Computed values

CdSb2 (Pna21) by DFT (PBEsol) (remark: doubtful) → mean electronic relative permittivity 14.58, mean lattice thermal conductivity at 300 K 2.897 W/(m K), mean lattice thermal conductivity at 300 K with a single isotope of each element 2.910 W/(m K), long-wavelength refractive index (mean over directions) 3.818
Ti2PtAl3 (Cmmm) by r2SCAN+SOC → formation energy -0.7 eV per atom
Zn3Cu2O5 (R3m) by DFT-LDA (remark: doubtful: it includes the strain energy of another functional's geometry) → formation energy -1.3 eV per atom
Ag2HgGeSSe3 (Cm), -0.5% biaxial strain in the (001) plane by PET-OMAD-S (machine-learned potential) → energy relative to the unstrained cell 0.162 meV/atom, mean in-plane stress, positive in tension -0.216 GPa
double perovskite tricalcium tungstate, biaxially strained by +2.4% in the (100) plane by r2SCAN+D3(BJ)-ATM → energy relative to the unstrained cell 11.12 meV/atom, mean in-plane stress, positive in tension 5.689 GPa
Mn2HfS6 (P-3m1) by DFT-LDA (remark: doubtful: it includes the strain energy of another functional's geometry) → formation energy -0.9 eV per atom
aluminum nitride (AlN), biaxially strained by -3.6% in the (10-10) plane by TPSSh → calculated smallest direct gap 5.294 eV [observed: unstrained AlN (2H, P63mc): band gap 6.2 eV (direct)]
KLi2F3 (Immm), +1.6% biaxial strain in the (010) plane, other dimensions held by PET-MAD-S 1.6 (machine-learned potential) → lowest optical phonon at the zone centre (negative if imaginary) 124.9 cm⁻¹
NbRhBa2O6 (Fm-3m) by PBE0-1/3 → calculated smallest direct gap 4.599 eV
silicon phosphide (SiP) (R3m) by r2SCAN+D3(BJ) → calculated band gap 0.5 eV [observed: SiP (Cmc21): band gap 1.71 eV]
MgAg2SnS4 (I-42m) by r2SCAN meta-GGA → mean electron effective mass 0.20 electron masses
HfZnSc2O6 (R3) by r2SCAN+D3(BJ) → mean electron effective mass 1.58 electron masses
Ga2Au2Ba (I4/mmm) by r2SCAN meta-GGA → resistivity at 300 K 33 μΩ cm
InGaZnO4 (R3m), -2% biaxial strain in the (11-20) plane by HSE06 hybrid DFT → calculated smallest direct gap 3.028 eV [observed: unstrained InGaZnO4 (R-3m): band gap 3.27 eV (powder, optical gap)]
Ti4C2GeZn (P-6m2), on the lattice of Ti4C2GeSn by DFT (PBEsol) → density of states within about 0.2 eV of the Fermi level 0.525 states/eV per atom
ordered In1.5Ga0.5NAs (Cmm2) by r2SCAN meta-GGA → density of states within about 0.2 eV of the Fermi level 0.134 states/eV per atom, shear modulus (Hill average) 38.13 GPa, Young's modulus (Hill average) 100.3 GPa, Poisson's ratio (Hill average) 0.316, Vickers hardness (empirical estimate) 5.757 GPa, longitudinal speed of sound in a polycrystal 4.799 km/s
CuNbTaHf (F-43m) by r2SCAN meta-GGA → density 12.43 g/cm³, mean distance to the nearest neighbour 2.818 Å, lattice constant a 6.508 Å, mean distance from the Cu site to its 8 nearest neighbours 2.818 Å
Pt5Re (Cmmm) by r2SCAN meta-GGA (remark: without LO-TO splitting) → highest zone-center phonon frequency 188 cm⁻¹
half-Heusler ScPdBi (F-43m) by DFT-LDA → volume 21 Å³ per atom
InPS3 (C2/m) by PET-OMAD-S+D3(BJ) (machine-learned potential) → formation energy -0.3 eV per atom
Zn2RuY3 (P4/mmm) by HISS → density of states within about 0.2 eV of the Fermi level 0.557 states/eV per atom, shear modulus (Hill average) 45.14 GPa, Young's modulus (Hill average) 113.0 GPa, elastic constant C11 150.8 GPa, elastic constant C12 42.26 GPa, elastic constant C13 54.33 GPa
ordered Cd2Sn0.5Si0.5O4 (P2/m) by SevenNet-0 (machine-learned potential) → shear modulus (Hill average) 45.08 GPa, Young's modulus (Hill average) 122.5 GPa, highest zone-centre vibration of the computed cell 764.7 cm⁻¹, Poisson's ratio (Hill average) 0.359, longitudinal speed of sound in a polycrystal 5.425 km/s, transverse speed of sound in a polycrystal 2.544 km/s
ordered SnS0.4Se0.4Te0.2 (R3m), +2.4% (10-10) biaxial strain, out-of-plane dimension fixed by r2SCAN meta-GGA (remark: doubtful: two programs disagree under PBEsol) → mean distance to the nearest neighbour 2.846 Å, shortest distance from Sn to its first shell of neighbours 2.751 Å, longest distance from Sn to its first shell of neighbours 3.420 Å
ZnCu2SiO4 (C2/m) by DFT-LDA → volume 10 Å³ per atom
AlAsS4 (I-4) by r2SCAN meta-GGA → lowest optical phonon at the zone centre (negative if imaginary) 99.72 cm⁻¹, mean lattice thermal conductivity at 300 K 6.316 W/(m K), lattice thermal conductivity across the c axis at 300 K 5.627 W/(m K), lattice thermal conductivity along the c axis at 300 K 7.696 W/(m K), mean lattice thermal conductivity at 300 K with a single isotope of each element 6.354 W/(m K)
wakefieldite (yttrium orthovanadate), +1.5% uniaxial strain parallel to [001] by PET-OMAD-S (machine-learned potential) → energy relative to the unstrained cell 2.247 meV/atom, uniaxial stress, positive in tension 3.582 GPa
YSnN2 (R-3m) by optB88-vdW → calculated band gap 0.0 eV
Be3MgS2Se2 (R3m) by HSE06 hybrid DFT (remark: doubtful: it includes the strain energy of another functional's geometry) → formation energy -1.1 eV per atom
ZnNiMg (Imma), same cell size and shape as MgIrZn by r2SCAN meta-GGA → mean distance to the nearest neighbour 2.626 Å, mean distance from the Ni site to its 12 nearest neighbours 2.774 Å
TaVFe4Ga2 (I4/mmm) by MACE-MPA-0 (machine-learned potential) → volume 13 Å³ per atom
MgTl2SiTe4 (I-42m), -3% uniaxial strain along [100] by PET-OMat-S (machine-learned potential) → energy relative to the unstrained cell 2.134 meV/atom, uniaxial stress, positive in tension -0.710 GPa
strontium hexafluorosilicate (SrSiF6) (Fm-3m) by DFT-LDA → volume 16 Å³ per atom